Simulation summary

Crystal, Symmetry, System, Method, Remark, Result, expt.
ReWCr10, P-1, +2% biaxial strain in the (001) plane, HSE06 hybrid DFT, -, calculated band gap 0.00 eV, -
FeNiAs, P-62m, -, rSCAN, doubtful, volume 12.8 Å³/atom, -
Cs2NbO3F, I4mm, -, LAK, -, calculated smallest direct gap 2.891 eV, -
HfMoN2, P-6m2, -2.25% biaxial strain in the (10-10) plane, SCAN, -, calculated band gap 0.00 eV, -
methane, I-43m, -, rVV10, -, electron effective mass 0.65 m_e, -
Cu2CdSiSe2Te2, Fmm2, -, HSE06 hybrid DFT, -, lattice constant a 8.375 Å; lattice constant b 8.498 Å; lattice constant c 11.42 Å; density 5.565 g/cm³; mean distance to the nearest neighbour 2.453 Å; shortest distance from Cu to its first shell of neighbours 2.465 Å, -
VCo6Ge, P4/mmm, -0.5% biaxial strain in the (001) plane, PET-OMat-S (machine-learned potential), -, volume 11.2 Å³/atom, -
Hf2PtS2Se4, Cm, "+2% uniaxial strain along [001], other dimensions held", evGW0@r2SCAN, -, calculated band gap 1.83 eV, -
AuCd5, P21/m, -, PET-OMAD-S (machine-learned potential), doubtful: it relaxed to a cell whose proportions differ from the given one's by over 8%, shear modulus (Hill average) 8.03 GPa; Young's modulus (Hill average) 23.20 GPa; Poisson's ratio (Hill average) 0.445; longitudinal speed of sound in a polycrystal 2.758 km/s; transverse speed of sound in a polycrystal 0.866 km/s; elastic Debye temperature 108.8 K, -
silicon(IV) sulfide, C2221, -, PET-OMat-S (machine-learned potential), -, volume 24.8 Å³/atom, SiS2 (I-42d): volume = 21.34 Å³/atom (diffraction)
TiV2W, Immm, -, r2SCAN meta-GGA, -, density of states within about 0.2 eV of the Fermi level 1.279 states/eV per atom; mean Fermi velocity 3.197 10⁵ m/s, -
C15 ScIr2, Fd-3m, -, PBEsol+D3(BJ), -, volume 16.0 Å³/atom, volume = 16.53 Å³/atom (diffraction)
Mn3Co4Ga, P4/mmm, -, SOGGA, -, density of states within about 0.2 eV of the Fermi level 0.703 states/eV per atom; spin polarisation near the Fermi level 87.20 %; largest spin moment on one atom 2.708 μB, -
BaPbTi2O6, Amm2, at 10 GPa, DFT (PBEsol), -, longest distance from Ti to its first shell of neighbours 2.000 Å; change in volume -6.153 %, -
Nb2SiC, P63/mmc, -, DFT (PBEsol), -, formation energy -0.65 eV/atom, -
SrCaMgPAs, Cmc21, -, PBEsol+D3(BJ), -, electron effective mass 0.32 m_e, -
Fe7Ir, I4/mmm, -, DFT (PBEsol), -, density of states within about 0.2 eV of the Fermi level 0.898 states/eV per atom; spin polarisation near the Fermi level 29.68 %; largest spin moment on one atom 2.416 μB, -
Fe9Co2Pd, P4/mmm, -, DFT-LDA, -, density of states within about 0.4 eV of the Fermi level 0.989 states/eV per atom; spin polarisation near the Fermi level -15.46 %; shear modulus (Hill average) 92.84 GPa; Young's modulus (Hill average) 245.1 GPa; elastic constant C11 361.1 GPa; elastic constant C12 108.9 GPa, -
C6H3F3, C2/c, -, HSE06+D3, -, calculated band gap 5.68 eV, -
CrPt5, P4/mmm, -0.5% biaxial strain in the (001) plane, DFT (PBEsol), -, density of states within about 0.2 eV of the Fermi level 1.220 states/eV per atom; spin polarisation near the Fermi level 3.73 %; largest spin moment on one atom 0.355 μB; magnetocrystalline anisotropy (positive for an easy axis) -0.011 meV/atom; magnetocrystalline anisotropy per volume (positive for an easy axis) -0.128 MJ/m³; orbital moment of the most magnetic element 0.008 μB, -
CdZnSSe, R3m, -, DFT-LDA, -, lowest optical phonon at the zone centre (negative if imaginary) 48.21 cm⁻¹, -
C2N2Se3, Pnma, -, rVV10, -, lowest optical phonon at the zone centre (negative if imaginary) 28.60 cm⁻¹, -
NbPt, P4/nmm, -, SevenNet-l3i5 (machine-learned potential), -, shear modulus (Hill average) 26.21 GPa; Young's modulus (Hill average) 75.61 GPa; elastic constant C11 227.8 GPa; elastic constant C12 218.4 GPa; elastic constant C13 194.8 GPa; elastic constant C33 324.4 GPa, -
černýite (CCdTS), -, -1% uniaxial strain along [100], HSE06 hybrid DFT, -, lattice constant c 10.95 Å; density 4.701 g/cm³; mean distance to the nearest neighbour 2.375 Å; shortest distance from Cu to its first shell of neighbours 2.340 Å; longest distance from Cu to its first shell of neighbours 2.341 Å; mean transverse strain 0.397 %, "unstrained Cu2CdSnS4 (stannite, I-42m): a = 5.586, c = 10.834 Å (300 K); unstrained Cu2CdSnS4 (tetragonal, I-42m): density = 4.77 g/cm³ (X-ray density)"
MgAgAs-type ScAuSn, -, -, OFR2, -, energy relative to the P-62m structure -183.0 meV/atom, -
YSc2SnC, P4/mmm, -, HSE06 hybrid DFT, -, formation energy -0.85 eV/atom, -
gallia, Pbcn, -, PBE0, -, calculated smallest direct gap 5.143 eV, "Ga2O3 (β, C2/m): smallest direct gap = 4.9 eV (ARPES)"
CdPb3S3Se, Pmmm, -, HSE06 hybrid DFT, doubtful: it includes the strain energy of another functional's geometry, formation energy -0.54 eV/atom, -
HfTiGe2O8, I-4, "+1.6% biaxial strain in the (001) plane, other dimensions held", WC, -, "energy relative to the unstrained cell 9.262 meV/atom; mean in-plane stress, positive in tension 9.209 GPa", -
TiSnS4, P2/m, -, SCAN, doubtful: it includes the strain energy of another functional's geometry, formation energy -0.92 eV/atom, -
CaNiSi2, P63/mmc, -, r2SCAN+rVV10, -, density of states within about 0.2 eV of the Fermi level 0.295 states/eV per atom, -
Rh6PdCu, C2/m, +1.5% biaxial strain in the (001) plane, HSE06 hybrid DFT, -, calculated band gap 0.00 eV, -